First-principles data

LDA run on Ge3C2 (space group Imm2), on the lattice of Si3C2 finished: DOS near EF (about ±0.2 eV) = 0.121 states/eV per atom
SCAN run on K4BiPO5 (space group Amm2) (remark: doubtful: it includes the strain energy of another functional's geometry) finished: formation enthalpy = -1.62 eV atom⁻¹
GGA-PBE run on BaFe2TiO6 (space group R3) finished: maximum atom-resolved spin moment = 3.685 μB, orientationally averaged effective hole mass (harmonic average) = 1.931 m₀
MACE-MPA-0 (machine-learned potential) run on intermetallic MnFeCo2Ni4 (space group Pmm2) (remark: without LO-TO splitting) finished: highest optical phonon frequency at Γ = 264 cm⁻¹
PBEsol+D3 run on InGaPAs (space group Cm) finished: volume per atom = 24.0 Å3/atom
GGA-PBE run on SrCaZr2O6 (space group P4/mmm) finished: volume per atom = 14.4 Å3/atom
rev-vdW-DF2 run on Ge (space group Ia-3), ε_biax = -1% in the (111) plane finished: volume per atom = 22.2 Å3/atom [experiment: unstrained Ge (Fd-3m): volume 22.63 Å³/atom (298 K, diffraction)]
GGA-PBEsol run on Hf4WC5 (space group R-3m), +0.5% biaxial strain in the (0001) plane finished: ε⊥ (normal to the (0001) plane) = -0.309 %
HSE run on NaNbO2S (space group P4/mmm) finished: calculated Eg^dir = 1.644 eV
HSE06@PBE run on ordered W0.5Mo0.5S2 (space group P-6m2), +0.5% uniaxial strain parallel to [0001] finished: calculated Eg^dir = 2.040 eV [experiment: unstrained W0.5Mo0.5S2 (alloy, 2H, P63/mmc): smallest direct gap 1.94 eV (80 K, reflectance spectroscopy)]
GGA-PBE run on VPt2Si2Ge (space group Fmmm) finished: formation enthalpy = -0.20 eV atom⁻¹
HSE run on cubic InN finished: calculated bandgap = 0.37 eV [experiment: band gap 0.61 eV (zincblende, direct)]
r²SCAN run on NbTaCSi (space group Pmm2) finished: DOS near EF (about ±0.2 eV) = 0.498 states/eV per atom, ⟨vF⟩ = 3.047 10⁵ m/s
PET-OMat-S (machine-learned potential) run on cobalt platinum tin antimonide (Co2Pt2SnSb) (space group R3m) finished: formation enthalpy = -0.03 eV atom⁻¹
MACE-MPA-0 (machine-learned potential) run on Sc4HfGeSi2O14 (space group Cm) finished: lowest zone-center optical phonon frequency (negative if imaginary) = 38.27 cm⁻¹
GGA-PBE run on intermetallic LiRhPtBi (space group F-43m) finished: DOS near EF (about ±0.2 eV) = 0.897 states/eV per atom, ⟨vF⟩ = 2.678 10⁵ m/s
GGA-PBEsol run on Ga3AlO6 (space group R3), +3.6% uniaxial strain along [11-20], other dimensions held finished: strain-induced change in total energy = 13.91 meV per atom, axial stress under uniaxial loading (tensile positive) = 13.14 GPa
vdW-DF-C09 run on iridium platinum nickel silicide (Ir2PtNiSi4) (space group Pm) finished: DOS near EF (about ±0.2 eV) = 0.244 states/eV per atom
GGA-PBE run on ordered Ga0.5Al0.5As (space group P3m1) finished: volume per atom = 23.9 Å3/atom
r²SCAN run on Ti5V3Si8 (space group Cmmm), +2% uniaxial strain along [001] finished: longest Si bond length in the first coordination shell = 2.854 Å
MACE-MPA-0 (machine-learned potential) run on ordered BeTe0.25S1.75 (space group F-43m) finished: lowest zone-center optical phonon frequency (negative if imaginary) = -67.03 cm⁻¹
PET-MAD-S 1.6 (machine-learned potential) run on aluminum ruthenium nitride (AlRuN2) (space group R-3m) (remark: without LO-TO splitting) finished: highest optical phonon frequency at Γ = 734 cm⁻¹
r²SCAN run on WHfSi2O8 (space group Imm2), ε_biax = +2% in the (001) plane finished: a-axis length = 6.348 Å, length of lattice vector b = 6.368 Å, cell length c = 5.971 Å, calculated density = 7.519 g/cc, mean nearest-neighbour distance = 1.806 Å, smallest first-neighbour distance of hafnium = 2.020 Å
GGA-PBEsol run on GaTaC2 (space group P63mc), on the lattice of GaVC2 (remark: without LO-TO splitting) finished: highest optical phonon frequency at Γ = 901 cm⁻¹
GGA-PBEsol run on magnesium palladium oxide (Mg2Pd3O8) (space group P63mc) finished: lowest zone-center optical phonon frequency (negative if imaginary) = 78.58 cm⁻¹
MACE-MPA-0 (machine-learned potential) run on Heusler TiAlRu2 (space group Fm-3m) finished: modulus of rigidity (Hill average) = 104.5 GPa, VRH Young's modulus = 266.8 GPa, C11 = 392.6 GPa, C12 = 101.9 GPa, C44 = 83.61 GPa, Poisson's ratio (Hill) = 0.276
r²SCAN run on ordered Hf0.5Zr0.5O2 (space group Pc) (remark: doubtful) finished: orientationally averaged effective hole mass (harmonic average) = 2.671 m₀
HSE06@PBE run on InAlSeTe (space group P3m1) finished: calculated Eg^dir = 0.995 eV
SevenNet-l3i5 (machine-learned potential) run on Co4N (space group Pm-3m), +0.8% uniaxial strain along [111] finished: strain-induced change in total energy = 0.259 meV per atom, axial stress under uniaxial loading (tensile positive) = 1.004 GPa
PBE+D3 run on ordered InSe0.75S0.25 (space group P3m1), +1% [1-100] uniaxial strain, lateral dimensions fixed finished: calculated bandgap = 0.32 eV
PBE+U run on RuIr2VO8 (space group Cmm2), on the lattice of RuIr2NbO8 finished: calculated bandgap = 0.00 eV
PBE+D3(BJ) run on W4SeTe7 (space group Pm), +3% biaxial strain in the (001) plane, other dimensions held finished: mean nearest-neighbour distance = 2.740 Å, smallest first-neighbour distance of selenium = 2.662 Å, longest Se bond length in the first coordination shell = 2.757 Å